Computed values

Formula, Space group, System, Functional, Remark, Result, lab value
Mg₃CoAu₂, "P4/mmm, no. 123", -, PET-OMat-S (machine-learned potential), -, volume 16.6 Å³/atom, -
PtNi, "Pmmn, no. 59", +2% strain applied along the [001] axis, PBEsol, -, density of states within about 0.2 eV of the Fermi level 1.569 states/eV per atom; mean Fermi velocity 2.481 10⁵ m/s; spin polarisation near the Fermi level -54.45 %; largest spin moment on one atom 0.734 μB; magnetocrystalline anisotropy (positive for an easy axis) 0.604 meV/atom; magnetocrystalline anisotropy per volume (positive for an easy axis) 7.453 MJ/m³, "unstrained Ni0.5Pt0.5 (alloy, Fm-3m): ordered moment = 0.28 μB (for Ni, magnetic diffuse neutron scattering)"
CoSnTe, "P2₁/c, no. 14", -, HSE06, -, calculated band gap 0.28 eV, -
Mn3Ga, Pmm2, -, PBEsol, doubtful, density of states within about 0.2 eV of the Fermi level 1.168 states/eV per atom; mean Fermi velocity 1.853 10⁵ m/s; spin polarisation near the Fermi level 16.70 %; shear modulus (Hill average) 68.10 GPa; Young's modulus (Hill average) 176.6 GPa; largest spin moment on one atom 1.868 μB, "Mn3Ga (I4/mmm): ordered moment = 2 μB (powder, for Mn, neutron diffraction)"
HgIrF₆, "R3̄, no. 148", -, HSE06, -, formation energy -1.58 eV/atom, -
Zr₃HfCN₃, "P4/mmm, no. 123", -, v2-sregTM, -, density of states within about 0.2 eV of the Fermi level 0.297 states/eV per atom, -
Pd8InSn2, C2/m, -, PBEsol, -, mean distance from the Pd site to its 12 nearest neighbours 2.836 Å, -
ordered In₀.₄Ga₀.₆P₀.₈Sb₀.₂, "Cm, no. 8", -1.2% strain applied along the [010] axis, PBEsol, -, mean electron effective mass 0.06 m_e, -
Hf4Co, Ibam, -, BLYP, -, density of states within about 0.2 eV of the Fermi level 1.164 states/eV per atom, -
Na₂MgCl₂Br₂, "Cmmm, no. 65", -, vdW-DF2, doubtful, hole mass (harmonic mean over directions) 1.477 m_e, -
L10 iron platinum, "P4/mmm, no. 123", under 4 GPa, PBEsol, -, density of states within about 0.2 eV of the Fermi level 0.633 states/eV per atom; mean Fermi velocity 5.048 10⁵ m/s; spin polarisation near the Fermi level -32.55 %; largest spin moment on one atom 2.806 μB; orbital moment of the most magnetic element 0.060 μB, "FePt (P4/mmm): ordered moment = 2.8 μB (for Fe, by neutron diffraction, on a bulk sample)"
HfTa, "Pm3̄m, no. 221", under biaxial strain of -1.5% in the (001) plane, HSEsol, without LO-TO splitting, highest zone-center phonon frequency 137 cm-1, -
Ta₂MoO₆, "P3̄1m, no. 162", -, HSE03, -, density of states within about 0.2 eV of the Fermi level 0.248 states/eV per atom; spin polarisation near the Fermi level 69.50 %; largest spin moment on one atom 2.193 μB, -
CaAuGa₆, "P4/mmm, no. 123", under 5 GPa, r2SCAN, -, density of states within about 0.2 eV of the Fermi level 0.220 states/eV per atom, -
HfNbS₃Te, "P3m1, no. 156", -, rev-vdW-DF2, -, volume 22.1 Å³/atom, -
C₁₇H₁₅NO₄, "P1, no. 1", under biaxial strain of +1% in the (001) plane, rVV10, -, volume 9.3 Å³/atom, "unstrained C17H15NO4 (P1): volume = 10.02 Å³/atom (293 K, diffraction)"
C₆H₆Cl₆FeO₉Ru₂, "P1̄, no. 2", under 1 GPa, rVV10, -, largest spin moment on one atom 3.400 μB, -
MnAu2Sn, Fm-3m, -, PBEsol, -, lattice constant a 6.596 Å; density 13.14 g/cm³; mean distance to the nearest neighbour 2.856 Å; shortest distance from Mn to its first shell of neighbours 2.856 Å; longest distance from Mn to its first shell of neighbours 2.856 Å, -
Bi₃NbO₇, "C222₁, no. 20", -, r2SCAN, doubtful: it includes the strain energy of another functional's geometry, formation energy -1.88 eV/atom, -
ordered Ti₀.₂₅Zr₀.₇₅SSe, "P3m1, no. 156", under 1 GPa, BEEF-vdW, -, volume 23.8 Å³/atom, -
VIrRhCo, Pmmm, -, r2SCAN, -, volume 12.7 Å³/atom, -
NpP, Fm-3m, -, HSE06, -, density of states within about 0.2 eV of the Fermi level 0.609 states/eV per atom; spin polarisation near the Fermi level 61.70 %; largest spin moment on one atom 3.286 μB, ordered moment = 2.2 μB (for Np)
CsLiCdSe₂, "P2/c, no. 13", -, HSE06, -, volume 29.3 Å³/atom, -
MnFe₅Pt₂, "Pmmm, no. 47", -, r2SCAN, -, density of states within about 0.2 eV of the Fermi level 0.530 states/eV per atom; spin polarisation near the Fermi level -45.90 %; largest spin moment on one atom 3.837 μB, -